Calculated properties

RPBE run on hexagonal rhenium diboride finished: E_form = -0.43 eV per atom
revPBE run on NiPS₃ (nickel hexathiohypodiphosphate) (C2/m, no. 12) (remark: it relaxed far from the starting structure) finished: E_form = -0.21 eV per atom
vdW-DF-cx run on half-Heusler MnPtSn (F-43m) finished: a-axis lattice constant = 6.140 Å [measured: a = 6.264 Å (diffraction)]
optB88-vdW run on orthoferrite SmFeO3 (Pnma) (remark: in its own antiferromagnetic order; 4f moments left out) finished: magnetization M = 0.00 μB/atom [measured: saturation moment per atom 0.0082 μB (orthoferrite, in a saturating field, weak ferromagnetic moment of canted antiferromagnet)]
vdW-DF3-opt2 run on LiBaB₉O₁₅ (R-3c, no. 167) finished: cell volume per atom = 11.5 A^3/atom [measured: volume 11.37 Å³/atom (293 K, diffraction)]
MS2 run on A15 Mo3Si (Pm-3n) finished: bulk modulus K = 268 GPa
BLYP run on MAX-phase Ti₂GeC finished: C33 = 258 GPa, C44 = 93.0 GPa, C66 = 91.1 GPa
r2SCAN+D3 run on Ruddlesden-Popper distrontium titanate (I4/mmm, no. 139) finished: ε_inf = 4.55 [measured: electronic permittivity 4.5 (powder, infrared reflectivity fit)]
HSEsol run on L12 TaRh₃ finished: E_form = -0.81 eV per atom
DD-r2SCANH with spin-orbit coupling run on CdSc₂S₄ (Fd-3m, no. 227), structure relaxed at the r²SCAN level finished: calculated smallest direct gap = 2.29 eV [measured: optical gap 2.3 eV (spinel, optical absorption)]
SCAN run on cubic titanium(IV) bromide finished: cell volume per atom = 36.5 A^3/atom [measured: volume 35.67 Å³/atom (diffraction)]
r2SCAN with spin-orbit coupling run on Ba₂YInTe₅ (Cmc2₁, no. 36), structure relaxed with r2SCAN+rVV10 finished: calculated smallest direct gap = 0.84 eV [measured: band gap 1.36 eV (powder, diffuse reflectance)]
LAK run on Fe3Si (Fm-3m) finished: spin magnetic moment of Fe = 2.85 Bohr magnetons [measured: ordered moment 2.2 μB (D0_3 (AlFe3 type), for Fe, 0 K, C site)]
revTPSS run on fluorapatite (pentacalcium fluoride triphosphate) finished: E_form = -3.04 eV per atom [measured: formation enthalpy -13744 kJ/mol for Ca10(PO4)6F2 (fluoroapatite, single crystal, 298 K)]
RPBE run on scheelite-type strontium molybdate(VI) (remark: without LO-TO splitting) finished: highest optical phonon frequency at Γ = 861 cm-1 [measured: highest zone-centre phonon 887 cm⁻¹ (powder, Raman)]
r2SCAN0 run on EuCd₂P₂ (P-3m1, no. 164) finished: a-axis lattice constant = 4.333 Å, c = 7.206 Å [measured: a = 4.324, c = 7.179 Å (powder X-ray diffraction)]